formula & symmetry & system & expt. & method & result \\
\hline
monoclinic ordered PbMgS$_{1.75}$Se$_{0.25}$ & Cm, monoclinic & - & - & PBEsol & formation energy -0.86 eV per atom \\
trigonal AlInScN$_{3}$ & P3m1, trigonal & - & - & LDA & volume 10.5 Å³ per atom \\
trigonal AlGa$_{2}$As$_{3}$ & P3m1, trigonal & - & - & PBE & shear modulus (Hill average) 40.39 GPa; Young's modulus (Hill average) 99.89 GPa; Poisson's ratio (Hill average) 0.236; Vickers hardness (empirical estimate) 6.099 GPa; longitudinal speed of sound in a polycrystal 5.061 km/s \\
ZrO2 & P42/nmc & +1.2% uniaxial strain along [001] & - & RPBE & lowest optical phonon at the zone centre (negative if imaginary) 25.74 cm⁻¹ \\
mawbyite (H$_{2}$PbFe$_{2}$As$_{2}$O$_{10}$) & - & in the ferromagnetic phase & H2PbFe2As2O10 (C2/m): volume 11.50 Å³/atom (diffraction) & PBE & volume 12.1 Å³ per atom \\
monoclinic Al$_{3}$GaSc$_{2}$N$_{6}$ & Cm, monoclinic & - & - & HSE06 & theoretical band gap 2.61 eV \\
tetragonal TiPbSr$_{2}$O$_{6}$ & P4mm, tetragonal & - & - & PBEsol & formation energy -2.44 eV per atom \\
alpha-tin selenide & Pnma, orthorhombic & - & smallest direct gap 1.3 eV (bulk) & GW (G₀W₀@PBE) & theoretical smallest direct gap 0.988 eV \\